Simulation summary

crystal, symmetry, system, method, volume [Å³ per atom], expt.
strontium titanate (SrTiO₃), "P4mm, tetragonal", -, DFT-PBE, 12.3, SrTiO3 (Pm-3m): volume 11.91 Å³/atom (diffraction)
RuCo5, Amm2, -1.5% biaxial strain in the (100) plane, SevenNet-l3i5 (machine-learned potential), 11.2, -
HfSnO4, Cmmm, +1% uniaxial strain along [010], MACE-MPA-0 (machine-learned potential), 12.8, -
AgTaO3, Pm-3m, +1.5% biaxial strain in the (001) plane, DFT-PBEsol, 12.7, unstrained AgTaO3 (R3c): volume 12.10 Å³/atom (diffraction)